DFT results

* (001)-oriented Cu$_2$Sc$_2$O$_5$ surface in Pna2$_1$: r2SCAN+U surface energy 1.34 J/m^2
* Fe5CoGe6 in P2/m: r2SCAN maximum on-site magnetic moment 2.39 Bohr magnetons, saturation magnetization 0.00 T, magnitude of the spin polarisation of the Fermi-level density of states 0.00 %, min(E$_{non}$-FM) − E$_{FM}$ -29 meV per magnetic atom
* Cs2K2PdTe2Cl2 in Pbam, (100) surface: r2SCAN+rVV10 surface energy 0.36 J/m^2
* (01-12)-oriented AlRhF$_6$ surface in R-3: r2SCAN IP 8.35 eV
* SrNbO$_3$ in P-1: r2SCAN formation energy -2.94 eV atom⁻¹
* copper(I) perrhenate (CuReO$_4$) in I-4: r2SCAN cell volume per atom 22.8 Å3/atom
* HfTi2N3 in Cmcm, interstitial H: r2SCAN interstitial hydrogen binding energy -2.02 eV, relaxation volume Ω$_{rel}$ of an interstitial hydrogen atom 3.0 Å3, net spin moment change of the simulation cell after inserting one hydrogen atom 0.00 Bohr magnetons
* Mg2SnSiN4 in Pc, Li on Mg's site: the study of a defect (r2SCAN, against HSE06's band edges, with one trapped carrier's self-interaction removed) ΔH$_f$ of the defect at E$_F$ = E$_{VBM}$ + E$_g$/2 in its most favorable growth limit 1.32 eV
* (COS)(CO$_2$)$_7$ in R3: r2SCAN+rVV10 shear modulus of elasticity 4 GPa, modulus of elasticity in tension 11 GPa
* KCuTiS$_3$ in Cmcm: HSE06 calculated minimum direct band gap 0.59 eV
* calcium metavanadate (CaV$_2$O$_6$) in I4/mmm: r2SCAN+rVV10 bulk modulus B 61 GPa [expt.: CaV2O6 (C2/m): bulk modulus = 49.1 GPa (powder, high-pressure synchrotron X-ray diffraction)]
* (100)-oriented Cr$_5$O$_{12}$ surface in Pbcn, on: cation: r2SCAN+U adsorption energy E$_{ads}$ of H$_2$O on a surface metal or metalloid cation -1.59 eV, adsorption energy E$_{ads}$ of NH$_3$ on a surface metal or metalloid cation -2.06 eV, adsorption energy difference (H$_2$O minus NH$_3$) at a metal or metalloid cation site 0.47 eV
* (212)-oriented Ti$_6$AlSnO surface in Pmn2$_1$: r2SCAN surface energy 1.75 J/m^2
* NbSb3(N3)12 in P1, no spin: r2SCAN+rVV10 formation energy 0.51 eV atom⁻¹
* Cu$_2$NiO$_4$ in C2/m: r2SCAN shear modulus of elasticity 45 GPa, modulus of elasticity in tension 119 GPa
* Ta$_2$HgC in P-3m1: r2SCAN formation energy -0.42 eV atom⁻¹
* BaIn$_4$O$_7$ in Cmcm: r2SCAN crystal density 6.96 g/cm3, formation energy ΔE$_{cp}$ relative to the most competing phases 94 meV atom⁻¹, cohesive energy E$_c$ 4.57 eV atom⁻¹
* (110)-oriented Mg$_4$Pd$_5$Sb$_4$ surface in P-43m: RPBE ΔE_H (RPBE) -0.07 eV
* YZrF$_7$ in P2$_1$: r2SCAN cell volume per atom 15.5 Å3/atom
* full-Heusler Fe$_2$TiGe in Fm-3m: r2SCAN shear modulus of elasticity 149 GPa, modulus of elasticity in tension 368 GPa
* Sc$_{24}$Mg$_8$B$_{32}$F$_3$ in P3m1: r2SCAN cell volume per atom 13.1 Å3/atom
* Cu$_3$Hg$_2$Be$_2$Ga$_3$Te$_{10}$ in C2: HSE06 calculated minimum direct band gap 1.35 eV, calculated electronic band gap E$_g$ with SOC included 1.11 eV
* NbNi6Al in Pm-3m: r2SCAN formation energy -0.36 eV atom⁻¹
* Cu$_2$ZnGeO$_4$ in I-42d: HSE06 cell volume per atom 14.1 Å3/atom
* NaBiTe2 in Fd-3m: HSE06 with spin-orbit coupling difference between the direct and fundamental band gaps (HSE06+SOC) 0.27 eV, HSE06 energy gap without minus with spin-orbit interaction 0.83 eV
* CsCa$_2$W$_2$ReO$_{12}$ in C2/c: r2SCAN magnetic moment per atom 0.00 μB/atom
* NbMoS$_3$ in P6$_3$22: r2SCAN formation energy -1.05 eV atom⁻¹
* PbScAlS$_4$ in P2$_1$: r2SCAN formation energy -1.35 eV atom⁻¹
* GaTi2VO8 in Cmce: an optimally tuned hybrid (PBE-based) tuned short-range Hartree–Fock exchange fraction 23.9 %, position variance ⟨r²⟩ − ⟨r⟩² of the tuning Wannier function 1.02 Å²
* Ni2Pt in P2/m: r2SCAN magnetic moment per atom 0.70 μB/atom
* Cs2Zr11Al3Sb2 in I4/mmm: r2SCAN crystal density 4.99 g/cm3, cohesive energy E$_c$ 4.81 eV atom⁻¹, density of states at the Fermi energy 0.791 per eV per atom
* Co3Ni12Bi in P4/mmm: r2SCAN formation energy 0.10 eV atom⁻¹